First-principles data

* rhombohedral GaBP₂ (R3m, no. 160), (0001)-plane biaxial strain: +1.6%, cell clamped out of plane: PET-OMat-S (machine-learned potential) min. optical phonon freq. at Γ (imag. as negative) 129.6 1/cm
* spherocobaltite (cobalt carbonate): PBE+U total magnetic moment per atom 0.0 μB per atom
* Nb2O5 (Cmmm): HSE06@PBE calculated minimum direct band gap 4.050 eV [experiment: Nb2O5 (orthorhombic, Pbam): band gap = 3.5 eV]
* orthorhombic Ge₂N₂O (Cmc2₁, no. 36): HSEsol calculated minimum direct band gap 4.480 eV
* PtNiSi2 (Pmc21), +2% uniaxial strain along [010]: DFT (PBE) longest Pt bond length in the first coordination shell 2.861 angstrom, mean strain normal to the load axis -0.643 %
* monoclinic PtPdSi₂ (Cc, no. 9), (010) plane strained biaxially by +3%: DFT (r2SCAN) N(E) within ~0.4 eV of EF 0.239 states/eV per atom
* Heusler Ni₂MnSn, (111) plane strained biaxially by -2.25%: DFT (PBE) total magnetic moment per atom 1.0 μB per atom [experiment: unstrained Ni2MnSn (Fm-3m): saturation moment per atom = 0.97 μB (low-temperature magnetization)]
* trigonal In₃GaTe₂Se₂ (P3m1, no. 156), -3% [11̄00] uniaxial strain: HSE03 calculated minimum direct band gap 0.858 eV
* wurtzite gallium phosphide (P6₃mc, no. 186), (101̄0) plane strained biaxially by +2%: DFT (PBEsol) min. optical phonon freq. at Γ (imag. as negative) 77.02 1/cm
* rock-salt vanadium monoxide: DFT-LDA DOS at the Fermi level 1.084 states/eV per atom, ⟨vF⟩ 4.741 10⁵ m/s
* Sn2CSi5 (Cmm2), -1% uniaxial strain along [100]: DFT-LDA cell volume per atom 20 A^3/atom
* NiSnSe (P213): MACE-MPA-0 (machine-learned potential) cell volume per atom 19 A^3/atom